{"compound": "Ba2ZrTiO6", "space_group": "Fm-3m", "method": "GW (G0W0 from PBE)", "calculated electronic band gap [eV]": 3.72, "observed": "Ba2ZrTiO6 (alloy, Pm-3m): band gap 3.3 eV (diffuse reflectance)"}
{"compound": "PbSi2S", "space_group": "Cm", "system": "pressurized to 3 GPa", "method": "r²SCAN+rVV10", "density of states within about 0.4 eV of the Fermi energy [states/eV per atom]": 0.273}
{"compound": "CsHClF", "space_group": "Ima2", "system": "-0.5% equibiaxial strain in (010)", "method": "DFT-PBEsol", "lowest zone-center optical phonon frequency (negative if imaginary) [cm-1]": 36.55, "average high-frequency dielectric constant": 2.381, "long-wavelength refractive index n_∞ averaged over polarisation directions": 1.543}
{"compound": "Ga4Cl7", "space_group": "R-3m", "system": "pressurized to 4 GPa", "method": "HSE06@PBE", "calculated electronic band gap [eV]": 3.81}
{"compound": "VReSTe3", "space_group": "P3m1", "system": "at 2 GPa", "method": "rVV10", "calculated electronic band gap [eV]": 0.00}
{"compound": "HfWO5", "space_group": "Pmm2", "system": "-1% equibiaxial strain in (001)", "method": "HSE06@PBE", "calculated E_g (direct) [eV]": 1.058}
{"compound": "Ba3ZrTi2O9", "space_group": "Pmm2", "system": "pressurized to 2.5 GPa", "method": "SevenNet-l3i5 (machine-learned potential)", "atomic volume [Å³ per atom]": 13.9}
{"compound": "Fe2CoPd", "space_group": "P4/mmm", "system": "using the Fe2CoNi cell parameters", "method": "DFT-PBEsol", "mean nearest-neighbour distance [Å]": 2.462, "mean Pd-site bond distance (CN = 12) [Å]": 2.482}
{"compound": "Si3GeSn2", "space_group": "Imm2", "method": "GFN1-xTB (tight binding)", "Debye temperature (elastic) [K]": 272.2}
{"compound": "MnNb2O6", "space_group": "P4_2/mnm", "method": "DFT-HSE06", "magnetic moment per atom [μ_B/atom]": 0.56}
{"compound": "NaCl-type SrTe", "system": "-0.8% equibiaxial strain in (001)", "method": "DFT-r2SCAN", "lowest zone-center optical phonon frequency (negative if imaginary) [cm-1]": 113.9}
{"compound": "SrLaGaO4", "space_group": "I4mm", "system": "+2% uniaxial strain along [110], other dimensions held", "method": "DFT-PBEsol", "remark": "doubtful", "direction-averaged hole mass m_h (harmonic mean) [mₑ]": 2.377}
{"compound": "anti-K2NiF4-type Sr4P2O", "method": "SevenNet-0 (machine-learned potential)", "formation energy from the elements [eV atom⁻¹]": -1.55}
{"compound": "MoReS4", "space_group": "P-3m1", "method": "optB88-vdW", "density of states within about 0.4 eV of the Fermi energy [states/eV per atom]": 0.460}
{"compound": "CoNiSi2", "space_group": "Pmm2", "method": "DFT-PBE", "density of states within about 0.2 eV of the Fermi energy [states/eV per atom]": 0.370, "avg. Fermi velocity v_F [10⁵ m/s]": 3.904, "spin polarization around the Fermi energy [%]": -25.44, "maximum site-projected spin moment [Bohr magnetons]": 0.330}
{"compound": "Co2Pt3PdNi2", "space_group": "Pmm2", "system": "(100) biaxial strain, ε_∥ = -3%, ε_⊥ = 0", "method": "DFT-PBE", "density of states within about 0.2 eV of the Fermi energy [states/eV per atom]": 1.349, "spin polarization around the Fermi energy [%]": -62.89, "maximum site-projected spin moment [Bohr magnetons]": 1.872, "strain energy E_s [meV atom⁻¹]": 37.92, "average in-plane stress (tensile positive) [GPa]": -16.29}
{"compound": "BaZrO2Cl2", "space_group": "P4mm", "method": "DFT-PBEsol", "remark": "doubtful", "direction-averaged hole mass m_h (harmonic mean) [mₑ]": 1.483}
{"compound": "rock salt YSe", "space_group": "Fm-3m", "method": "DFT-PBE", "atomic volume [Å³ per atom]": 24.0, "observed": "volume 23.19 Å³/atom (diffraction)"}
{"compound": "SiS2", "space_group": "P6_222", "method": "SevenNet-l3i5 (machine-learned potential)", "formation energy from the elements [eV atom⁻¹]": -0.36, "observed": "SiS2 (Ibam): formation enthalpy -250.6 kJ/mol (298 K)"}
{"compound": "ordered Ge0.5Si2Sn0.5C2", "space_group": "P3m1", "system": "(11-20) biaxial strain, ε_∥ = +1.6%, ε_⊥ = 0", "method": "DFT-PBE", "calculated electronic band gap [eV]": 0.00}
{"compound": "Li2CaMgAsPO8", "space_group": "P3", "method": "DFT-PBEsol", "calculated E_g (direct) [eV]": 4.353}
{"compound": "ScSe", "space_group": "P63mc", "method": "PBE+D3(BJ)", "theoretical density [g cm⁻³]": 3.954, "mean nearest-neighbour distance [Å]": 2.594, "a [Å]": 3.943, "lattice parameter c [Å]": 7.732, "minimum nearest-neighbour distance for Sc [Å]": 2.594}
{"compound": "GaS", "system": "nanosheet", "method": "WC", "CBM depth below vacuum [eV]": 3.56}
{"compound": "BaTiO3", "space_group": "Amm2", "method": "DFT-r2SCAN", "atomic volume [Å³ per atom]": 13.0, "observed": "volume 12.85 Å³/atom (diffraction)"}
{"compound": "Y3C2Br", "space_group": "P-3m1", "method": "DFT (LDA)", "remark": "doubtful: the gap is so narrow that the bands may be crossed or inverted", "calculated electronic band gap [eV]": 0.05}
{"compound": "CsCdMnF6", "space_group": "Imma", "method": "PBE+U", "formation energy from the elements [eV atom⁻¹]": -2.80}
{"compound": "alpha-Sn", "system": "pressurized to 1.5 GPa", "method": "DFT (LDA)", "density of states within about 0.2 eV of the Fermi energy [states/eV per atom]": 0.051}
{"compound": "ZrSiO4", "space_group": "Cmmm", "method": "PET-MAD-S 1.6 (machine-learned potential)", "atomic volume [Å³ per atom]": 10.3, "observed": "ZrSiO4 (I41/amd): volume 10.94 Å³/atom (diffraction)"}
{"compound": "CoAg2Al", "space_group": "P3m1", "method": "DFT (LDA)", "remark": "doubtful", "maximum site-projected spin moment [Bohr magnetons]": 1.162}
{"compound": "ordered SnGe1.5Si0.5N4", "space_group": "Cm", "system": "(001) biaxial strain, ε_∥ = +1.5%, ε_⊥ = 0", "method": "DFT-PBEsol", "strain energy E_s [meV atom⁻¹]": 7.865, "average in-plane stress (tensile positive) [GPa]": 7.603}
{"compound": "CdCl2", "space_group": "R-3m", "system": "+1% equibiaxial strain in (0001)", "method": "revPBE+D3(BJ)", "calculated E_g (direct) [eV]": 3.532, "observed": "unstrained CdCl2 (R-3m): band gap 6.4 eV (single crystal, near-normal-incidence reflectance)"}
{"compound": "TiNb5CN5", "space_group": "P4mm", "method": "PET-OMat-S (machine-learned potential)", "lowest zone-center optical phonon frequency (negative if imaginary) [cm-1]": 49.88}